LaYAl2O6 (R32), -2.4% uniaxial strain along [0001] / MACE-MPA-0+D3(BJ) (machine-learned potential) / energy relative to the unstrained cell 6.949 meV/atom / uniaxial stress, positive in tension -8.899 GPa
BiRuO3 (R3c, rhombohedral), +3% biaxial strain in the (0001) plane / MACE-MPA-0 (machine-learned potential) / volume 13.0 Å³/atom
wurtzite magnesium telluride, -0.75% biaxial strain in the (0001) plane / DFT-PBE / volume 34.2 Å³/atom; vs experimental value: unstrained MgTe (P63mc): volume = 33.00 Å³/atom (diffraction)
Li2W2O7 (P-1), -1% biaxial strain in the (001) plane / DFT-PBEsol / energy relative to the unstrained cell 1.190 meV/atom / mean in-plane stress, positive in tension -1.170 GPa
TiW (Cmmm, orthorhombic), -1% biaxial strain in the (001) plane / DFT-PBEsol / density of states within about 0.2 eV of the Fermi level 1.374 states/eV per atom / mean Fermi velocity 4.126 10⁵ m/s / energy relative to the unstrained cell 2.693 meV/atom / mean in-plane stress, positive in tension -2.978 GPa
In5ScN6 (R3, rhombohedral) / GFN1-xTB (tight binding) / bulk modulus 79 GPa
cubic BaTiO3 (Pm-3m), +1% biaxial strain in the (001) plane / PET-OMat-S (machine-learned potential) / lowest optical phonon at the zone centre (negative if imaginary) -289.6 cm⁻¹
SnSiO4 (Cmmm), +3% biaxial strain in the (001) plane, other dimensions held / rigid-ion Morse (force field) / energy relative to the unstrained cell 31.66 meV/atom / mean in-plane stress, positive in tension 15.50 GPa
CuAu-ordered InGaSb2, -1.2% uniaxial strain along [100] / MACE-MPA-0 (machine-learned potential) / volume 32.7 Å³/atom
Ba3Al2ZrO8 (Cm, monoclinic) / SevenNet-0 (machine-learned potential) / energy of formation -2.92 eV/atom
Ga2NBr (P-6m2) / DFT-r2SCAN / hole mass (harmonic mean over directions) 1.302 m_e
CoAl (P63/mmc), on the lattice of CoCu / LAK / calculated band gap 0.00 eV; vs experimental value: unstrained CoAl (Pm-3m): band gap = 0 eV (metallic, no gap)
ε-dititanium nitride (P4_2/mnm, tetragonal) / MACE-MPA-0 (machine-learned potential) / elastic constant C44 125.3 GPa / Poisson's ratio (Hill average) 0.267 / longitudinal speed of sound in a polycrystal 8.516 km/s / transverse speed of sound in a polycrystal 4.805 km/s / elastic Debye temperature 689.2 K
AuSn2Sb2 (Aea2, orthorhombic), -1% biaxial strain in the (001) plane / DFT-PBEsol / lattice constant a 6.501 Å / lattice constant b 11.95 Å / lattice constant c 6.487 Å / density 8.938 g/cm³ / mean distance to the nearest neighbour 2.893 Å / shortest distance from Au to its first shell of neighbours 2.891 Å
27R-SiC (R3m), -1.6% uniaxial strain along [1-100] / PET-OMat-S (machine-learned potential) / volume 10.4 Å³/atom; vs experimental value: unstrained SiC (27-layer polytype, R3m): volume = 10.34 Å³/atom (diffraction)
Mg2SnGeN4 (Pc), -2% uniaxial strain along [001] / DFT-PBE / calculated smallest direct gap 1.996 eV